Calculated properties

- O3-sodium cobalt oxide: DFT (PBE) (remark: without LO-TO splitting) highest optical phonon frequency at Γ 557 1/cm [experimental value: highest zone-centre phonon = 586.4 cm⁻¹ (alpha, three-layer hexagonal cell, powder, 300 K, Raman)]
- tetragonal SiS2 in I-42d: optB88-vdW (remark: without LO-TO splitting) highest optical phonon frequency at Γ 527 1/cm [experimental value: SiS2 (bulk chain structure of edge-sharing tetrahedra, Ibam): highest zone-centre phonon = 630 cm⁻¹ (Raman)]
- WMoS4, sheet, -1% biaxial strain in its plane: DFT (PBE) (remark: without LO-TO splitting) highest optical phonon frequency at Γ 451 1/cm
- ErS in Fm-3m: r2SCAN meta-GGA (remark: not the ground state; without LO-TO splitting) highest optical phonon frequency at Γ 264 1/cm